Q: What does DFT-HSE06 give for Cu4 S6 Si1 Sn1 (No. 8) (-3.6% equibiaxial strain in (001))?
A: The computed smallest direct gap is 1.498 eV, the energy relative to the unstrained structure is 22.05 meV/atom and the avg. in-plane stress (+ = tension) is -5.312 GPa.
In experiments on unstrained Cu2Sn0.5Si0.5S3 (alloy, Cc), the band gap is 1.4 eV.

Q: What does DFT-HSE06 give for C1 Hf1 N2 Nb2 (No. 107)?
A: The electronic density of states near the Fermi level (within about 0.2 eV) is 0.241 states/eV per atom.

Task: estimate the PET-OMat-S (machine-learned potential) result for NbHfAl (Imma) (remark: doubtful: it relaxed to a cell whose proportions differ from the given one's by over 8%).
Answer: compression modulus 113 GPa

Q: What does DFT (LDA) give for Nb2 Ta1 (No. 227)?
A: The electronic density of states near the Fermi level (within about 0.4 eV) is 0.874 states/eV per atom.

Q: What does DFT-HSE06 give for Ba1 Rb2 Sb2 Sr1 (No. 115)?
A: The lowest Γ-point phonon frequency excluding acoustic modes (imaginary reported as negative) is 48.90 cm^-1.

Task: estimate the SCAN+rVV10 result for RhPt3 (Pm-3m).
Answer: heat of formation -0.04 eV/atom

Task: estimate the DFT-r2SCAN result for Ge1 O8 Si3 (No. 65).
Answer: unit-cell parameter a 5.973 Å, b lattice parameter 6.019 Å, c lattice constant 5.445 Å, calculated density 4.834 g/cm3 and mean nearest-neighbour (NN) spacing 1.775 Å

Q: What does DFT-PBEsol give for Li3 O4 V1 (No. 121)?
A: The static ε_r is 6.8.
Experimentally, Li3 O4 V1 (Pmn21) has a static permittivity of 6.65 (powder, microwave dielectric measurement).

Q: What does DFT-r2SCAN give for Sc3 Se2 Te2 (No. 12)?
A: The average volume per atom is 26.1 Å^3/atom.

Q: What does HSE06+D3 give for N1 O2 (No. 204) (4 GPa)?
A: The unit-cell parameter a is 7.310 Å, the calculated density is 2.347 g/cm3, the mean nearest-neighbour (NN) spacing is 1.186 Å, the shortest O–neighbor distance in the first coordination shell is 1.186 Å and the longest O bond length in the first coordination shell is 1.186 Å.
Experiment gives N1 O2 (solid, Im-3) at ambient pressure a density of 1.979 g/cm³ (78 K). Experiment gives N1 O2 (Im-3) at ambient pressure a = 7.793 Å (single crystal, 140 K, single-crystal neutron diffraction).

Task: estimate the r2SCAN+rVV10 result for Ir1 O2 (No. 205).
Answer: average volume per atom 9.8 Å^3/atom
As measured, Ir1 O2 (P42/mnm) has a volume of 10.68 Å³/atom (diffraction).

Task: estimate the MGGAC result for K1 O2 Tl1 (No. 164) (cell parameters taken from KInO₂).
Answer: computed electronic band gap 1.95 eV

Q: What does SCAN+rVV10 give for Cd1 Mn1 V1 (No. 107)?
A: The average volume per atom is 14.3 Å^3/atom.

Q: What does HSE06+D3(BJ) give for Hf3 S3 Se2 Te1 (No. 146)?
A: The heat of formation is -1.60 eV/atom.

Task: estimate the BEEF-vdW result for As1 B2 In1 Sb2 (No. 156).
Answer: c33 29.21 GPa, c44 0.57 GPa and Poisson's ratio (Voigt–Reuss–Hill average) 0.353

Q: What does DFT-PBEsol give for Ba4As9P3 (P1)?
A: The polycrystalline P-wave velocity is 3.528 km s⁻¹, the S-wave velocity of the polycrystalline material is 1.945 km s⁻¹ and the Debye temperature derived from elastic moduli is 215.8 K.

Q: What does DFT-HSE06 give for Ca1 Ni2 Pd1 Zn2 (No. 164) (remark: without LO-TO splitting)?
A: The highest phonon wavenumber at q = 0 (without LO–TO splitting) is 233 cm^-1.

Q: What does PBE0 give for Bi1 Nb2 O8 Sb1 (No. 82) (remark: doubtful: it includes the strain energy of another functional's geometry)?
A: The mixing energy relative to BiNbO₄ and SbNbO₄ in the I41/a structure is 2.105 meV/atom.

Task: estimate the DFT-r2SCAN result for Ga1 Sc3 Zn2 (No. 164) (+0.8% equibiaxial strain in (0001)).
Answer: average volume per atom 18.8 Å^3/atom

Task: estimate the DFT-r2SCAN result for Al3 Pd1 Ru2 (No. 65).
Answer: calculated density 8.020 g/cm3, mean nearest-neighbour (NN) spacing 2.563 Å, unit-cell parameter a 4.191 Å, b lattice parameter 12.63 Å, c lattice constant 3.046 Å and average distance from the Pd site to its 14 nearest neighbors 2.776 Å

Q: What does DFT-PBEsol give for Ag1 In1 Ir1 Zr1 (No. 216)?
A: The heat of formation is -0.37 eV/atom.

Q: What does HISS+SOC give for Au5AgZn (P4/mmm)?
A: The computed electronic band gap is 0.00 eV.

Task: estimate the DFT-PBEsol result for Al1 Hf2 Ti1 (No. 123) (remark: without LO-TO splitting).
Answer: highest phonon wavenumber at q = 0 (without LO–TO splitting) 278 cm^-1

Task: estimate the DFT-r2SCAN result for Al3 In5 N8 (No. 8).
Answer: heat of formation -0.59 eV/atom

Task: estimate the DFT (LDA) result for C2 Li1 N3 (No. 63).
Answer: average volume per atom 10.3 Å^3/atom

Q: What does vdW-DF2 give for As2 Se3 (No. 164) (1 GPa)?
A: The average volume per atom is 26.2 Å^3/atom.
Measurements on As2 Se3 (P21/c) at ambient pressure find a volume of 25.93 Å³/atom (diffraction).

Q: What does DFT-PBEsol give for Ba3SrCd2Sb4 (Cm) (remark: doubtful)?
A: The static ε_r is 18.9.

Task: estimate the HSE06+D3(BJ) result for Hf1 Se2 Te2 Zr1 (No. 164) (+0.5% equibiaxial strain in (0001)).
Answer: electronic density of states near the Fermi level (within about 0.2 eV) 0.173 states/eV per atom, energy relative to the unstrained structure 0.623 meV/atom and avg. in-plane stress (+ = tension) 0.568 GPa

Q: What does DFT-r2SCAN give for Pd4 Sc1 Zn6 Zr1 (No. 107)?
A: The computed electronic band gap is 0.00 eV.

Q: What does DFT-HSE06 give for Ga8P4As3Sb (P3m1)?
A: The heat of formation is -0.42 eV/atom.

Task: estimate the DFT (LDA) result for Ti10PbSi (C2/m) (remark: doubtful: it includes the strain energy of another functional's geometry).
Answer: heat of formation -0.16 eV/atom

Q: What does WC give for HfPSe (Immm)?
A: The electronic density of states near the Fermi level (within about 0.2 eV) is 0.172 states/eV per atom.